α-germanium telluride in R3m, -1.6% (10-10) biaxial strain by GGA-PBEsol (remark: without LO-TO splitting) -> highest zone-center phonon frequency 126 cm⁻¹ [lab value: unstrained GeTe (rhombohedral, R3m): highest zone-centre phonon 122 cm⁻¹ (A1 mode, Raman)]
AgOScSe in I4_1md by GGA-PBEsol -> formation energy -1.41 eV per atom
Hf3ZrSe8, sheet, +6% uniaxial strain along a shortest lattice vector, other dimensions held by r²SCAN -> electron affinity 4.98 eV
ThCr2Si2-type As2LaPd2 by GGA-PBEsol -> density of states within about 0.2 eV of the Fermi level 0.318 states/eV per atom
CdHgSTe in R3m by Stillinger-Weber (force field) -> shear modulus (Hill average) 20.70 GPa, Young's modulus (Hill average) 54.71 GPa, elastic constant C11 79.93 GPa, elastic constant C12 38.37 GPa, elastic constant C13 34.37 GPa, elastic constant C33 85.61 GPa
In8SSe3Te4 in P3m1 by r2SCAN+D3(BJ) -> computed smallest direct gap 0.408 eV
Mn2O6SnTi in R3 by PBE0 -> computed smallest direct gap 3.066 eV, largest spin moment on one atom 4.487 μB
Li5Cl4Br in I4/mmm, at 12 GPa by GGA-PBEsol -> computed smallest direct gap 6.053 eV
La2O3 (lanthana) in Pbcn by LAK (remark: doubtful) -> hole mass (harmonic mean over directions) 1.830 m_e
W3MoO12 in Pmm2, +1.5% biaxial strain in the (100) plane by LDA (remark: doubtful: the gap is so narrow that the bands may be crossed or inverted) -> computed band gap 0.13 eV
Si5C3 in P-43m by GGA-PBE (remark: doubtful: it includes the strain energy of another functional's geometry) -> formation energy 0.16 eV per atom
BiF2N2P, two-dimensional crystal by PBE+D3 -> electron affinity 2.77 eV
rutile-type silica by LDA (remark: doubtful: it includes the strain energy of another functional's geometry) -> energy relative to the P6222 structure -106.0 meV/atom
wurtzite aluminum nitride, -0.8% (10-10) biaxial strain by r2SCAN+D3(BJ) (remark: without LO-TO splitting) -> highest zone-center phonon frequency 757 cm⁻¹ [lab value: AlN (F-43m): highest zone-centre phonon 646 cm⁻¹ (film, infrared spectroscopic ellipsometry)]
Co5Cu in P-3m1 by GGA-PBE -> formation energy 0.05 eV per atom
Cs6CoZnCl10 in I-42m, -2.4% uniaxial strain along [110] by GGA-PBEsol -> mean transverse strain 0.619 %
NiAs-type chromium monotelluride in P6_3/mmc by GGA-PBEsol -> density of states within about 0.2 eV of the Fermi level 0.724 states/eV per atom, mean Fermi velocity 3.745 10⁵ m/s, spin polarisation near the Fermi level 43.10 %, largest spin moment on one atom 3.188 μB [lab value: ordered moment 2.45 μB (NiAs type, for Cr)]
ordered W0.25Mo0.75S2 in Pmm2, (010) biaxial strain, ε_∥ = +2%, ε_⊥ = 0 by HSE06@PBE -> computed band gap 1.20 eV
Bi2LiNaO6 in R32 by revTPSS (remark: doubtful: it includes the strain energy of another functional's geometry) -> formation energy -1.16 eV per atom
CdMgO3Zn in Imm2 by PBE0@PBE -> computed smallest direct gap 2.946 eV
BiSbSeTe2 in C2/m, -3% (100) biaxial strain by HSE -> computed band gap 0.40 eV
CTiW in P3m1, under an applied pressure of 5 GPa by GGA-PBEsol -> density of states within about 0.2 eV of the Fermi level 0.341 states/eV per atom, mean Fermi velocity 2.233 10⁵ m/s
W4MoN5 in Amm2, -1% uniaxial strain along [010] by GGA-PBE -> lattice constant a 2.910 Å, lattice constant b 2.842 Å, lattice constant c 24.88 Å, density 14.55 g/cm³, mean distance to the nearest neighbour 2.191 Å, shortest distance from Mo to its first shell of neighbours 2.200 Å
Cd4S4SeZn in Cm, ε = +2.4% along [010], all other strain components zero by GGA-PBEsol -> mean distance to the nearest neighbour 2.471 Å, shortest distance from Se to its first shell of neighbours 2.620 Å, longest distance from Se to its first shell of neighbours 2.631 Å
AlSn in P-6m2, [0001] axis strained uniaxially by -4.5% by LDA -> computed band gap 0.00 eV
Be2Cd3S4Te in I-4m2 by GGA-PBEsol -> formation energy -0.61 eV per atom
Mo2N6WZr3 in P3m1, under an applied pressure of 5 GPa by r²SCAN -> lattice constant a 2.978 Å, lattice constant c 17.20 Å, density 9.219 g/cm³, mean distance to the nearest neighbour 2.220 Å, shortest distance from Mo to its first shell of neighbours 2.180 Å, longest distance from Mo to its first shell of neighbours 2.230 Å
body-centered cubic tantalum, [110] axis strained uniaxially by +2.4% by EAM (force field) -> energy relative to the unstrained cell 6.563 meV/atom, uniaxial stress, positive in tension 5.038 GPa
Cs2NbO6Ta in Pmm2, -1.2% (001) biaxial strain by WC -> volume 17.5 Å³ per atom
Br2N2Sr2Ti in I4/mmm by LAK -> volume 20.6 Å³ per atom
Mo2ReS8Ti in Imm2, [100] axis strained uniaxially by +0.5% by PBE+D3(BJ) -> longest distance from Ti to its first shell of neighbours 2.432 Å, mean transverse strain -0.092 %
MoSe2 (molybdenum diselenide), two-dimensional crystal, biaxial strain ε_∥ = +2% by LDA -> electron affinity 4.25 eV